At the r²SCAN+D3(BJ)-ATM level, W₃VS₆Se₂ (P3m1) shows an electronic density of states near the Fermi level (within about 0.4 eV) of 0.088 states/eV per atom, a spin polarisation of the electronic states near the Fermi level of -49.37 % and a max. atomic spin moment ms of 0.895 Bohr magnetons. According to HSE06, ReSnTeS₂Se (Cm) ((010) plane strained biaxially by +1.5%) has an electronic density of states near the Fermi level (within about 0.4 eV) of 0.274 states/eV per atom. According to LDA, TiVO₄ (Pmc2₁) (using the NbVO₄ cell parameters) has an electronic density of states near the Fermi level (within about 0.4 eV) of 0.440 states/eV per atom, a spin polarisation of the electronic states near the Fermi level of 76.41 % and a max. atomic spin moment ms of 0.934 Bohr magnetons. At the r²SCAN level, Pd2AgCu3 (I4/mmm) (I4/mmm order with 56% unlike pairs) shows an electronic density of states near the Fermi level (within about 0.4 eV) of 0.266 states/eV per atom and an energy per atom referenced to the P4/mmm atomic arrangement of -6.347 meV per atom. According to SOGGA, Ba₃NiRu₂Ir₃As₆ (F222) ((100) in-plane biaxial strain of +2.4%, no out-of-plane cell relaxation) has an electronic density of states near the Fermi level (within about 0.4 eV) of 0.614 states/eV per atom. According to vdW-DF-cx, BaCa₃Pt₆Cu₂ (R3m) has an electronic density of states near the Fermi level (within about 0.4 eV) of 0.459 states/eV per atom. At the r²SCAN level, Pd5In2 (Cccm) shows an electronic density of states near the Fermi level (within about 0.4 eV) of 0.336 states/eV per atom. According to PBEsol, Ba₄CuAgO₈ (Cmmm) has an electronic density of states near the Fermi level (within about 0.4 eV) of 0.637 states/eV per atom. At the r²SCAN level, Ni₈As₂P (C2/m) ((001) plane strained biaxially by +0.8%) shows an electronic density of states near the Fermi level (within about 0.4 eV) of 0.539 states/eV per atom, an elastic strain energy of 0.969 meV per atom and an avg. in-plane stress (+ = tension) of 1.710 GPa. At the PBEsol level, CV2 (Pbcn) (-2% uniaxial strain along [100]) shows an electronic density of states near the Fermi level (within about 0.4 eV) of 0.666 states/eV per atom, an elastic strain energy of 4.961 meV per atom and a uniaxial stress σ (positive in tension) of -6.985 GPa. At the HISS level, MoPt₂Cd (P4/mmm) shows an electronic density of states near the Fermi level (within about 0.4 eV) of 0.405 states/eV per atom. At the WC level, Cu₂HgGeS₄ (Ama2) shows an electronic density of states near the Fermi level (within about 0.4 eV) of 0.352 states/eV per atom. According to PBEsol+D3(BJ), Ag₄Ga₄Se₇Te (P3m1) has an electronic density of states near the Fermi level (within about 0.4 eV) of 0.462 states/eV per atom. At the r²SCAN level, Ir₅Al₇ (P3m1) shows an electronic density of states near the Fermi level (within about 0.4 eV) of 0.470 states/eV per atom. At the r²SCAN level, Mg₂Ni₁₀As₃P (C2) ((010) plane strained biaxially by +3%) shows an electronic density of states near the Fermi level (within about 0.4 eV) of 0.617 states/eV per atom, an elastic strain energy of 14.83 meV per atom and an avg. in-plane stress (+ = tension) of 5.403 GPa. According to HSE06, Ta₂IrNi₈ (C2/m) ((001) in-plane biaxial strain of +1.5%, no out-of-plane cell relaxation) has an electronic density of states near the Fermi level (within about 0.4 eV) of 0.598 states/eV per atom. According to r²SCAN+rVV10, WCo₄NiSi₉ (R3m) (-2.4% [1-100] uniaxial strain) has an electronic density of states near the Fermi level (within about 0.4 eV) of 0.314 states/eV per atom. When unstrained Sr2LaFe3O9 (P-3c1) is measured, the ordered moment is 3.28 μB (for Fe, 5 K, neutron powder diffraction). According to r²SCAN, Sr₂LaFe₃O₉ (P-3m1) ((0001) plane strained biaxially by -1%) has an electronic density of states near the Fermi level (within about 0.4 eV) of 0.228 states/eV per atom, a spin polarisation of the electronic states near the Fermi level of -14.17 %, a max. atomic spin moment ms of 3.451 Bohr magnetons, an elastic strain energy of 2.590 meV per atom and an avg. in-plane stress (+ = tension) of -3.519 GPa. At the r²SCAN level, In₂Se (Pnnm) shows an electronic density of states near the Fermi level (within about 0.4 eV) of 0.285 states/eV per atom. At the r²SCAN level, Ni3In2Bi (P-6m2) shows an electronic density of states near the Fermi level (within about 0.4 eV) of 0.480 states/eV per atom. According to r²SCAN, NiBiO₄ (I4₁md) has an electronic density of states near the Fermi level (within about 0.4 eV) of 0.087 states/eV per atom, a spin polarisation of the electronic states near the Fermi level of 77.16 % and a max. atomic spin moment ms of 0.986 Bohr magnetons. At the LDA level, Ge₃Si₂C (P3m1) (pressurized to 8 GPa) shows an electronic density of states near the Fermi level (within about 0.4 eV) of 0.148 states/eV per atom. According to SCAN+rVV10, Sr₂CaRhS₆ (P2₁/c) has an electronic density of states near the Fermi level (within about 0.4 eV) of 0.423 states/eV per atom. At the HSE06 level, Ta₂TiSi₂C₅ (P3m1) (20% unlike-species pairs, P3m1 ordering) shows an electronic density of states near the Fermi level (within about 0.4 eV) of 0.226 states/eV per atom.